DFT results

With DFT (PBE), we obtain for Sn2CGe (R3m) a density of 5.882 g/cm^3, an average nearest-neighbor distance ⟨d_NN⟩ of 2.344 Å, a lattice parameter a of 3.960 Å, a lattice parameter c of 20.09 Å and a d_avg (Sn site to first-shell neighbours) of 2.331 Å.
Calculations on scheelite LuVO₄ with DFT (r2SCAN) yield an effective mass of electrons of 2.26 m0.
Calculations on Mg₃SSe₂ (No. 156) with DFT (PBEsol) yield an effective mass of electrons of 0.21 m0.
Calculations on ZnSnO₂ (No. 99) with PBE+D3(BJ) yield a formation energy from the elements of -1.15 eV/atom.
With GFN1-xTB (tight binding), we obtain for Ga₅AlN₆ (No. 8) (ε_biax = +1.5% in the (100) plane) a volume of 13.1 Å^3/atom.
With DFT (r2SCAN), we obtain for ZrMoS₄ (No. 187) (uniaxial strain ∥ [112̄0]: +0.75%) a computed band-gap energy of 0.00 eV.
With DFT (PBE), we obtain for HoVGe (No. 62) a volume of 19.6 Å^3/atom.
Experiment gives PbSnO3 (Fd-3m) a band gap of 2.8 eV (powder, UV-vis diffuse reflectance). Calculations on PbSnO₃ (No. 99) with GW (G0W0 from PBEsol) yield a computed direct band gap of 3.592 eV.
With PET-MAD-S 1.6 (machine-learned potential), we obtain for Ta₂NbC₃ (No. 164) a volume of 11.2 Å^3/atom.
As measured, unstrained YN (Fm-3m) has a volume of 14.50 Å³/atom (diffraction). With DFT (r2SCAN), we obtain for rock-salt YN (No. 225) (ε_biax = +0.8% in the (001) plane) a volume of 14.8 Å^3/atom.
With DFT (r2SCAN), we obtain for a sheet of ScTeCl a directionally averaged hole effective mass (harmonic mean) of 1.654 m0.
In the lab, LaBi (Fm-3m) shows a = 6.578 Å (NaCl type). Calculations on rock-salt LaBi with DFT (PBEsol) yield a density of 8.212 g/cm^3, an average nearest-neighbor distance ⟨d_NN⟩ of 3.276 Å, a lattice parameter a of 6.553 Å and an avg. NN distance at the Bi site (6 neighbors) of 3.276 Å.